Computed values

rhombohedral Sb$_2$SeTe$_2$ (space group R3m, #160), 2D slab, 3 ML; PBEsol+D3(BJ) (remark: doubtful); electron affinity: 4.02 eV
CuPt-ordered In$_2$PAs (11$\bar{2}$0), 8.5 Å thick; GGA-PBEsol; electron affinity: 4.02 eV
tetragonal Zn$_2$SO (110) (space group P4/mmm, #123), 9.5 Å thick; r²SCAN; electron affinity: 4.55 eV
silver oxide (Ag$_2$O), slab cut parallel to the (111) plane, thickness of about 8 Å, with substitution of the outermost O by Se; revPBE; electron affinity: 4.36 eV
MgBi2O6 (space group P42/mnm), (100) surface, 7.3 Å film; GGA-PBEsol; electron affinity: 7.04 eV
rutile GeO$_2$ (001), 5.8 Å thick; r²SCAN; electron affinity: 5.73 eV
monoclinic BiSbTe$_3$ (space group C2/m, #12), 2D slab, 2 ML; HSE; electron affinity: 4.24 eV
α-Sn (110), H-capped slab of thickness 11.8 Å; AM05; electron affinity: 4.13 eV
rhombohedral indium gallium oxide (InGaO$_3$) (space group R$\bar{3}$, #148), (0001) facet, 14.3 Å thick; GGA-PBE; electron affinity: 4.52 eV
γ-InSe (space group R3m, #160), 2D slab, 3 ML; PBE+D3(BJ); electron affinity: 4.70 eV; vs experimental value: InSe (layered, R3m): electron affinity = 4.45 eV (few layers)
Sn$_2$PtS$_3$Se$_3$, neutral vacancy on the Se sublattice (V$_{\mathrm{Se}}$) (site 1 of 3) in a sheet, 27-site supercell; GGA-PBEsol (remark: doubtful); electron affinity: 4.78 eV
LiAlS2 (space group P3m1), (11-20) surface, 11.3 Å film; GGA-PBE; electron affinity: 3.75 eV
cadmium mercury sulfide (CdHgS$_2$), slab cut parallel to the (11$\bar{2}$0) plane, thickness of about 8 Å, with substitution of the outermost S by Se; GGA-PBEsol; electron affinity: 4.41 eV
ferruccite (NaBF4) (space group Cmcm), (001) surface, 13.7 Å film; GGA-PBE; electron affinity: 1.30 eV
Sn4Se5S3 (space group Cm), sheet, 1 layer; r²SCAN+D3(BJ) (remark: doubtful); electron affinity: 5.25 eV
monoclinic In$_3$GaTe$_2$Se$_2$ (100) (space group C2, #5), 4.1 Å thick; HSE; electron affinity: 3.64 eV
tetragonal indium aluminum arsenide (InAl$_2$As$_3$) (space group I$\bar{4}$m2, #119), (100) facet, 6.1 Å thick; revPBE; electron affinity: 4.68 eV
orthorhombic MgSiN2 (space group Pna21), (010) surface, 16.2 Å film; DFT-LDA; electron affinity: 2.80 eV
monoclinic Al$_5$PAs$_4$ (010) (space group Cm, #8), 8.0 Å thick; HSE06@PBE; electron affinity: 4.00 eV
Bi4Se5Te (space group C2/m), sheet, 1 layer; HSE06@PBE; electron affinity: 4.75 eV
trigonal Ga$_3$NAs$_2$ (11$\bar{2}$0) (space group P3m1, #156), 7.4 Å thick; GGA-PBE; electron affinity: 4.04 eV
wurtzite CdTe (space group P63mc), (11-20) surface, 7.0 Å film; revPBE+D3(BJ); electron affinity: 3.11 eV; vs experimental value: CdTe (zinc blende, F-43m): electron affinity = 4.28 eV (300 K)
zinc indium sulfide (ZnIn$_2$S$_4$), 2D slab; HSEsol (remark: doubtful); electron affinity: 6.91 eV
quartz (SiO$_2$) (space group P3$_1$21, #152), (0001) facet, 9.1 Å thick; PBE0@PBE; electron affinity: 3.74 eV; vs experimental value: SiO2 (amorphous): electron affinity = 0.9 eV (300 K, approximate)